Q: What does PBEsol give for CdI$_4$Na$_2$ (#65)?
A: The ΔH$_f$ is -1.13 eV atom⁻¹.

Task: estimate the LDA result for RuTi$_2$ (#164) (remark: doubtful: it includes the strain energy of another functional's geometry).
Answer: ΔH$_f$ -0.44 eV atom⁻¹

Task: estimate the HSE06 result for Pt10SiGe (P-1).
Answer: ΔH$_f$ -0.30 eV atom⁻¹

Q: What does HSE06 give for Pb4SSe3 (R-3m)?
A: The ΔH$_f$ is -0.60 eV atom⁻¹.

Task: estimate the PBEsol result for Ag$_3$AuS$_2$ (#155).
Answer: ΔH$_f$ -0.03 eV atom⁻¹

Q: What does OFR2 give for AgAuSc (#107)?
A: The ΔH$_f$ is -0.61 eV atom⁻¹.

Q: What does OFR2 give for CLaSi$_2$W$_2$ (#123)?
A: The ΔH$_f$ is -0.45 eV atom⁻¹.

Q: What does HSE06 give for AlIrTi (#189)?
A: The ΔH$_f$ is -1.05 eV atom⁻¹.

Task: estimate the PBEsol result for FrLiS (#63).
Answer: ΔH$_f$ -1.01 eV atom⁻¹

Task: estimate the PBEsol result for Hf$_3$Si (#139).
Answer: ΔH$_f$ -0.31 eV atom⁻¹

Q: What does LDA give for SeZr (#194)?
A: The ΔH$_f$ is -1.47 eV atom⁻¹.

Q: What does HSE06 give for SrPtSb-type AsBaPt?
A: The ΔH$_f$ is -1.13 eV atom⁻¹.

Task: estimate the vdW-DF3-opt1 result for TlCdFBr2 (P21/m).
Answer: ΔH$_f$ -1.42 eV atom⁻¹

Task: estimate the LDA result for AlAs$_5$Ga$_2$In$_2$ (#119) (remark: doubtful: it includes the strain energy of another functional's geometry).
Answer: ΔH$_f$ -0.29 eV atom⁻¹

Task: estimate the LDA result for KRbAl2Si2 (P4mm).
Answer: ΔH$_f$ -0.13 eV atom⁻¹

Q: What does WC give for C$_3$Ti$_2$V (#164)?
A: The ΔH$_f$ is -0.78 eV atom⁻¹.

Task: estimate the LDA result for IrNbSi (#216).
Answer: ΔH$_f$ -0.73 eV atom⁻¹

Q: What does MACE-MPA-0 (machine-learned potential) give for AuGaLiY (#216)?
A: The ΔH$_f$ is -0.59 eV atom⁻¹.

Q: What does r2SCAN+D4 give for caesium dichloroiodide (CsICl$_2$) (#194) (remark: doubtful: it includes the strain energy of another functional's geometry)?
A: The ΔH$_f$ is -1.37 eV atom⁻¹.
Measurements on CsICl2 (R-3m) find a formation enthalpy of -511 kJ/mol (powder, reaction calorimetry with aqueous silver nitrate).

Task: estimate the PBEsol result for F$_6$LuNi (#148).
Answer: ΔH$_f$ -2.74 eV atom⁻¹

Q: What does SevenNet-l3i5+D3(BJ) (machine-learned potential) give for Zn2HfSiO6 (R3)?
A: The ΔH$_f$ is -2.41 eV atom⁻¹.

Task: estimate the TM result for CaLaNi$_2$Si$_4$ (#38) (remark: doubtful: it includes the strain energy of another functional's geometry).
Answer: ΔH$_f$ -0.75 eV atom⁻¹

Q: What does LDA give for Br$_6$IrLiRb$_2$ (#164) (remark: doubtful: it includes the strain energy of another functional's geometry)?
A: The ΔH$_f$ is -1.41 eV atom⁻¹.

Q: What does PET-OMat-S (machine-learned potential) give for IrMoTa$_2$ (#123)?
A: The ΔH$_f$ is -0.38 eV atom⁻¹.

Task: estimate the r2SCAN result for AlCuLaZn$_2$ (#44).
Answer: ΔH$_f$ -0.37 eV atom⁻¹

Task: estimate the vdW-DF3-opt2 result for Ir3Si (I4/mcm).
Answer: ΔH$_f$ -0.36 eV atom⁻¹
In the lab, it shows a formation enthalpy of -36.7 kcal/mol, or -0.398 eV/atom (298 K).

Task: estimate the r2SCAN+D3(BJ)+SOC result for TaMo2VSi4 (Pmm2) (remark: doubtful: it includes the strain energy of another functional's geometry).
Answer: ΔH$_f$ -0.26 eV atom⁻¹

Q: What does optB88-vdW give for Lu$_2$S$_2$Se (#71)?
A: The ΔH$_f$ is -2.12 eV atom⁻¹.

Task: estimate the vdW-DF-C09 result for wurtzite GaSb (P63mc).
Answer: ΔH$_f$ -0.10 eV atom⁻¹
Measurements on GaSb (zincblende, F-43m) find a formation enthalpy of -44 kJ/mol, or -0.228 eV/atom (298 K).

Task: estimate the HSE06 result for MgPb$_2$SnTe$_4$ (#166).
Answer: ΔH$_f$ -0.53 eV atom⁻¹

Q: What does HSE06 give for S$_2$SeTe$_2$Zn$_5$ (#12)?
A: The ΔH$_f$ is -0.46 eV atom⁻¹.

Task: estimate the optB86b-vdW result for B$_6$Nb$_2$Y (#191).
Answer: ΔH$_f$ -0.75 eV atom⁻¹